DFT results

HfZrTiTe6 (R3) by HSE06+D3(BJ) => average volume per atom 26.8 Å³/atom
ordered Si0.3Ge0.7 (R3m), (0001) biaxial strain, ε = -2% by GFN1-xTB (tight binding) => average volume per atom 22.9 Å³/atom
CsMg4As3 (P4/mmm) by rSCAN => average volume per atom 27.0 Å³/atom
BaLaAuS3 (Cmcm) by DFT-HSE06 => average volume per atom 26.0 Å³/atom
GaCl3 (P-1), at 3 GPa by r2SCAN+D3(BJ) (remark: doubtful) => average volume per atom 22.7 Å³/atom; vs experiment: GaCl3 (C2/m) at ambient pressure: volume = 29.31 Å³/atom (diffraction)
Pt2Al3 (P-3m1) by DFT-HSE06 => average volume per atom 15.9 Å³/atom
La2CuAuZn4Sn2 (Amm2) by DFT-HSE06 => average volume per atom 21.7 Å³/atom
Mn2CuGe (P4/mmm) by N12 => average volume per atom 12.1 Å³/atom
In4GaN4Sb (R3m) by r2SCAN+D3(BJ) => average volume per atom 17.7 Å³/atom
Rb2HfF4Cl2 (C2/m) by DFT-PBEsol => average volume per atom 22.3 Å³/atom
ordered Hg0.5Zn0.5Se (P-4m2) by DFT (LDA) => average volume per atom 24.5 Å³/atom
Mg2PtZn (Fm-3m) by DFT-PBEsol => average volume per atom 16.0 Å³/atom
MnTe (Cmc2_1), (100) biaxial strain, ε = -2.4% by SevenNet-0+D3(BJ) (machine-learned potential) => average volume per atom 30.6 Å³/atom; vs experiment: unstrained MnTe (P63/mmc): volume = 25.25 Å³/atom (diffraction)
Ba2SeH2 (I4/mmm), (100) biaxial strain, ε = +0.5% by PET-OMat-S+D3(BJ) (machine-learned potential) => average volume per atom 24.1 Å³/atom
CsRb2AuC4N4 (Cc) by DFT-PBEsol (remark: doubtful: the cell isn't fully relaxed) => average volume per atom 22.9 Å³/atom
Lu2Si2O7 (C2/m) by DFT (LDA) => average volume per atom 12.3 Å³/atom; vs experiment: volume = 12.51 Å³/atom (293 K, diffraction)
Cs2HfI6 (Fm-3m) by DFT-HSE06 => average volume per atom 46.9 Å³/atom; vs experiment: volume = 43.46 Å³/atom (diffraction)
BeCdO2 (I-42d), at 3 GPa by PBEsol+D3(BJ)-ATM => average volume per atom 9.9 Å³/atom
ordered BaGa0.5Al0.5 (R3m), (0001) biaxial strain, ε = +4.5% by DFT-HSE06 => average volume per atom 44.2 Å³/atom
ordered Si0.5Ge0.5 (P-3m1) by GFN1-xTB (tight binding) => average volume per atom 23.1 Å³/atom
La2SbSe (C2/m) by HSE03 => average volume per atom 31.7 Å³/atom
WMoC (P-3m1) by PET-MAD-S 1.6 (machine-learned potential) => average volume per atom 12.5 Å³/atom
Ti2Bi (I4/mmm), (100) biaxial strain, ε = +3% by DFT-PBEsol => average volume per atom 19.9 Å³/atom
antiperovskite Ti3InC (Pm-3m) by PET-OMAD-S (machine-learned potential) => average volume per atom 14.8 Å³/atom